First-principles data

With r2SCANh, we obtain for In₂AlN₃ (Cc) an E_f of -0.6 eV/atom. Calculations on Ag₉MgAl₇Se₁₆ (P-43n) with r2SCAN+rVV10 yield a cell volume per atom of 24 Å^3/atom. With r²SCAN, we obtain for Zn₂InGaAs₂S₂ (Pm) a cell volume per atom of 23 Å^3/atom. With HSE, we obtain for Ba₄LuYGa₂O₁₀ (P-1) (temperature: 300) a HSE06 κph(300 K) along the crystallographic c axis from the Peierls–Boltzmann equation of 1.56 W/m·K. In experiments on SiP (Cmc21), the band gap is 1.71 eV. Calculations on SiP (P-3m1) with G0W0@r2SCAN yield a smallest vertical quasi-particle gap at the G₀W₀ level with an r²SCAN reference of 3.04 eV and an Eg,dir − Eg (G0W0 on r2SCAN) of 1.18 eV. With r2SCAN+rVV10, we obtain for RbKNaAlH₂F₄ (P4₂/mmc) a cell volume per atom of 13 Å^3/atom. Calculations on (NO)(PF₆) (Cm) with HSE06+D3 yield an E_f of -2.1 eV/atom. Calculations on Ge₅Si (C222₁) with r2SCANh yield a computed minimum direct band gap of 1.26 eV, a bandgap calculated with spin–orbit coupling (SOC) of 1.21 eV, a density ρ of 5.34 g/cm^3 and an E_hull (compound itself excluded from the hull) of 193 meV/atom.